First-principles data

Crystal  Space group  System  Functional  Remark  Result  measured
M'-YTaO4  P2/c  at 5 GPa  BLYP  -  atomic volume 13 Å^3/atom  YTaO4 (P2/c) at ambient pressure: volume 12.25 Å³/atom (diffraction)
Sr2ZrRuO6  P4/mmm  -  MACE-MPA-0 (machine-learned potential)  -  min. optical phonon freq. at Γ (imag. as negative) -79.22 1/cm  -
Pb2HfZrO6  P4/mmm  -  SevenNet-l3i5 (machine-learned potential)  -  ΔEf -2.5 eV atom⁻¹  -
PdPtV₆  Pm-3  ε_biax = +1.5% in the (001) plane  MACE-MPA-0 (machine-learned potential)  -  strain-induced change in total energy 5.610 meV atom⁻¹; mean biaxial stress (tension positive) 4.184 GPa  -
ordered In₀.₅Ga₀.₅As  Cm  ordered Cm structure with 39% unlike-atom pairs  PBEsol  -  energy per atom referenced to the Cm-ordered phase with 56% unlike pairs 3.689 meV atom⁻¹  -
Cd₂SbCl  R-3m  fixed Cd₂AsCl cell  AM05  -  density of electronic states g(E) within roughly 0.2 eV on either side of the Fermi level 0.277 states/eV per atom; average vF 7.402 10⁵ m/s  -
ilmenite FeTiO₃  -  -  RPBE  -  density of electronic states g(E) within roughly 0.2 eV on either side of the Fermi level 0.439 states/eV per atom; spin polarization near the Fermi level -100 %; highest spin magnetic moment among all atomic sites 3.407 μB  ordered moment 4 μB (for Fe, approximate, neutron diffraction)
NbPtS4  P2/m  -  PBE+D3(BJ)  -  ΔEf -0.6 eV atom⁻¹  -
ordered Ge₀.₁₂₅Si₀.₈₇₅  Pmm2  pressurized to 2 GPa  LDA  -  min. optical phonon freq. at Γ (imag. as negative) 105.7 1/cm  -
HgZnCd₄Te₆  Pm  uniaxial strain ε = +1.5% along [010]  PET-OMat-S (machine-learned potential)  -  atomic volume 35 Å^3/atom  -
As₃Se₂S  P-3m1  pressurized to 20 GPa  PBEsol  -  unit cell dimension a 3.939 Å; c lattice constant 7.273 Å; density 7.050 g cm⁻³; mean nearest-neighbour distance 2.563 Å; d_min(S–first shell) 2.526 Å; longest S–neighbour distance in the first coordination sphere 2.526 Å  -
InAuCl₄  C2/m  pressurized to 2 GPa  PBE+D3(BJ)  -  electron effective mass 0.38 mₑ  -
TaW₃Si₅  Cm  -  SevenNet-l3i5 (machine-learned potential)  without LO-TO splitting  top zone-centre optical mode 445 1/cm  -
MoTiN₂  P-6m2  -  PBEsol  -  magnetization M 0.0 Bohr magnetons per atom  -
ReVS₄  P-6m2  pressurized to 2 GPa  rev-vdW-DF2  -  atomic volume 16 Å^3/atom  -
VNb₃O₈  Cmmm  uniaxial strain ε = -2% along [010]  r²SCAN  not the ground state  density of electronic states g(E) within roughly 0.4 eV on either side of the Fermi level 0.290 states/eV per atom; spin polarization near the Fermi level 66.17 %; strain-induced change in total energy 5.826 meV atom⁻¹; uniaxial normal stress (compression negative) -8.126 GPa  -
ordered Pt₂Ge₀.₂₅Si₀.₇₅  P2/m  ε_biax = +0.5% in the (001) plane  PBE  -  atomic volume 16 Å^3/atom  -
cadmoselite (CdSe)  -  uniaxial strain ε = -1.5% along [11-20]  LDA  -  calculated energy band gap 0.4 eV  unstrained CdSe (α, P63mc): band gap 1.74 eV (298 K)
ordered Mg₂Sn₀.₂₅Si₀.₂₅Ge₀.₅  I4/mmm  -  LDA  -  min. optical phonon freq. at Γ (imag. as negative) 101.8 1/cm  -
Co₂PdAuGe₄  Pm  -  PET-OMat-S (machine-learned potential)  -  atomic volume 15 Å^3/atom  -
ordered Ga₀.₂₅Al₀.₇₅As₀.₇₅P₀.₂₅  R3m  -  PET-MAD-S 1.6+D3(BJ) (machine-learned potential)  -  ΔEf -0.6 eV atom⁻¹  -
ordered TiS₁.₂₅Se₀.₇₅  P3m1  ordered P3m1 structure with 10% unlike-atom pairs  GFN1-xTB (tight binding)  doubtful: it relaxed to a cell whose proportions differ from the given one's by over 8%  atomic volume 18 Å^3/atom  -
In  R-3m  -  PBE  -  atomic volume 28 Å^3/atom  In (I4/mmm): volume 25.49 Å³/atom (diffraction)
SbBP₂  P3m1  -  PBE+D3(BJ)  -  ΔEf 0.2 eV atom⁻¹  -